Simulation summary

Crystal & Space group & Case & Method & Remark & Result & expt. \\
\hline
Ca5CdO6 & Cm & +1.5% uniaxial strain along [100], other dimensions held & DFT-PBEsol & - & mean electron effective mass 0.41 m_e & - \\
15R-silicon carbide & - & - & DFT-PBE & - & theoretical band gap 2.0 eV & band gap = 3.02 eV (15R) \\
ThCr2Si2-type LaCo$_2$P$_2$ & - & spin-polarized, FM & AM05 & - & volume 15 Å³/atom & - \\
HfTi3N4 & C2/m & -2.4% biaxial strain in the (100) plane & DFT-PBEsol & - & volume 10 Å³/atom & - \\
Al4O5 & Cmcm & at 7.5 GPa & DFT-PBEsol & - & longest distance from Al to its first shell of neighbours 1.931 Å; change in volume -5.193 % & - \\
RuNbO$_4$ & #65 & external pressure of 5 GPa & DFT-PBE & - & net magnetic moment 0.1 μB/atom & - \\
GeSiO4 & Cmmm & +1% uniaxial strain along [010] & rigid-ion Morse (force field) & - & volume 9 Å³/atom & - \\
SrPbHf2O6 & P4/mmm & - & SCAN & doubtful & mean electron effective mass 0.83 m_e & - \\
TiSiN$_2$O & #9 & - & MACE-MPA-0 (machine-learned potential) & - & volume 14 Å³/atom & - \\
Al$_3$PAs$_2$ & #156 & - & GFN1-xTB (tight binding) & - & lowest optical phonon at the zone centre (negative if imaginary) 45.72 cm⁻¹ & - \\
HfNb$_2$N$_3$ & #164 & external pressure of 2.5 GPa & DFT (r2SCAN) & - & change in volume -0.799 % & - \\
atokite (Pd$_3$Sn) & - & - & PET-MAD-S 1.6 (machine-learned potential) & - & bulk modulus 134 GPa & - \\
NbPtSe$_2$Te$_2$ & #10 & - & PBE+D3(BJ) & - & volume 23 Å³/atom & - \\
Ca2HfMnBi4 & P-4m2 & - & DFT-PBEsol & - & volume 27 Å³/atom & - \\
CoPd$_2$Pt & #8 & in the CoPd$_2$Ni lattice & DFT-PBE & - & mean distance to the nearest neighbour 2.593 Å; mean distance from the Pt site to its 12 nearest neighbours 2.659 Å & - \\
ScAu$_2$ & #139 & - & SevenNet-l3i5 (machine-learned potential) & - & formation energy -0.8 eV/atom & formation enthalpy = -250.2 kJ/mol (high-temperature direct synthesis calorimetry) \\
W$_3$MoO$_{12}$ & #75 & +1.5% isotropic strain within the (001) plane & MACE-MPA-0 (machine-learned potential) & - & energy relative to the unstrained cell 4.251 meV/atom; mean in-plane stress, positive in tension 4.230 GPa & - \\
BaCaO2 & P4/mmm & - & HSE06@PBE & - & theoretical smallest direct gap 3.919 eV & - \\
Li$_2$Mn$_3$VO$_8$ & #12 & - & DFT-PBE & - & largest spin moment on one atom 3.052 μB & - \\
Ga$_2$PAs & #156 & (0001)-plane biaxial strain: +3%, cell clamped out of plane & PBE0@PBE & - & theoretical smallest direct gap 1.841 eV & GaP0.5As0.5 (alloy, F-43m): smallest direct gap = 2.04 eV (polycrystal, 1e+17 carriers per cm³, 300 K, electroreflectance) \\
PZT 50/50 & #99 & - & DFT (LDA) & doubtful: it includes the strain energy of another functional's geometry & energy relative to the Pmm2 structure -10.94 meV/atom & - \\
potassium tetrafluoroargentate(II) & #65 & - & SevenNet-0 (machine-learned potential) & - & lowest optical phonon at the zone centre (negative if imaginary) -137.8 cm⁻¹ & - \\
molybdenum & #229 & - & DFT-PBE & - & elastic constant C44 99.84 GPa; Poisson's ratio (Hill average) 0.304; longitudinal speed of sound in a polycrystal 6.437 km/s; transverse speed of sound in a polycrystal 3.413 km/s; elastic Debye temperature 452.5 K & C44 = 110 GPa (bcc), Poisson's ratio = 0.31 (polycrystal, 295 K), longitudinal speed of sound = 6475 m/s, or 6.475 km/s (293 K), transverse speed of sound = 3.49 km/s, Debye temperature = 460 K (calorimetric, natural isotopic composition) \\
B$_2$AsSb & #160 & -2% uniaxial strain parallel to [0001] & DFT-PBEsol & - & mean transverse strain 0.273 % & - \\
MoSi2-type TaNi$_2$ & - & - & DFT-PBEsol & - & density of states within about 0.2 eV of the Fermi level 0.446 states/eV per atom; mean Fermi velocity 4.118 10⁵ m/s & - \\
Y3Sc2GaN6 & P3m1 & +0.8% biaxial strain in the (11-20) plane & DFT-PBEsol & - & volume 13 Å³/atom & - \\
linnaeite (tricobalt tetrasulfide) & - & - & MACE-MPA-0 (machine-learned potential) & - & formation energy -0.4 eV/atom & formation enthalpy = -347.5 kJ/mol (linnaeite, 298 K) \\
GeHf$_2$N$_4$ & #122 & - & r²SCAN+rVV10 & - & mean electron effective mass 0.57 m_e & - \\
rock-salt LaN & Fm-3m & +1.2% uniaxial strain along [001] & DFT (LDA) & - & volume 18 Å³/atom & unstrained LaN (Fm-3m): volume = 18.62 Å³/atom (diffraction) \\
CrNbS$_2$O$_{10}$ & #75 & - & SevenNet-0 (machine-learned potential) & - & shear modulus (Hill average) 45.93 GPa; Young's modulus (Hill average) 99.86 GPa; elastic constant C11 171.9 GPa; elastic constant C12 -22.50 GPa; elastic constant C13 5.91 GPa; elastic constant C33 64.60 GPa & - \\
WMoS$_2$Se$_2$ & #187 & -0.75% uniaxial strain parallel to [1$\bar{1}$00] & r²SCAN+D3(BJ)-ATM & - & volume 19 Å³/atom & - \\
Mg2CdZnO4 & Pm & -1% biaxial strain in the (001) plane & SevenNet-l3i5 (machine-learned potential) & - & volume 13 Å³/atom & - \\